Computed values

* Hf2CGe in Imm2, orthorhombic: LAK theoretical band gap 0.00 eV
* Na2PdC2 in P-3m1, trigonal, P = 5 GPa: optB88-vdW theoretical band gap 0.74 eV; vs lab value: Na2PdC2 (P-3m1) at ambient pressure: smallest direct gap = 2.09 eV (powder, diffuse reflectance)